Simulation summary

Q: What does r²SCAN-L give for α-cristobalite SiO2?
A: The volume is 13.9 Å³ per atom.
Experiment gives SiO2 (P41212) a volume of 14.40 Å³/atom (338 K, diffraction).

Q: What does DFT-PBEsol give for MoNi2Si2 (space group P4/mbm, No. 127)?
A: The elastic constant C33 is 389.2 GPa, the elastic constant C44 is 102.3 GPa, the Poisson's ratio (Hill average) is 0.280, the longitudinal speed of sound in a polycrystal is 7.172 km/s, the transverse speed of sound in a polycrystal is 3.965 km/s and the elastic Debye temperature is 578.0 K.

Task: estimate the r²SCAN+SOC result for Ta2PdSi2 (space group Immm, No. 71).
Answer: volume 15.0 Å³ per atom

Q: What does DFT-PBEsol give for pyrite-type SnO2 (uniaxial strain ∥ [111]: +0.5%)?
A: The volume is 11.2 Å³ per atom.
Experimentally, unstrained SnO2 (P42/mnm) has a volume of 11.92 Å³/atom (diffraction).

Task: estimate the RS-DDH result for B3 AlAs (uniaxially strained by +3% along [110], zero transverse strain).
Answer: calculated smallest direct gap 2.421 eV
Experiment gives unstrained AlAs (F-43m) a smallest direct gap of 3.02 eV (300 K).

Task: estimate the DSH result for CdZn3Se2Te2 (space group R3m).
Answer: calculated band gap 1.20 eV

Q: What does LAK give for Mg3ZnS4 (space group P4/mmm)?
A: The volume is 17.5 Å³ per atom.

Q: What does MS-PBEl give for In3GaAs2P2 (space group Pmm2, No. 25) (remark: doubtful: it includes the strain energy of another functional's geometry)?
A: The formation energy is -0.25 eV per atom.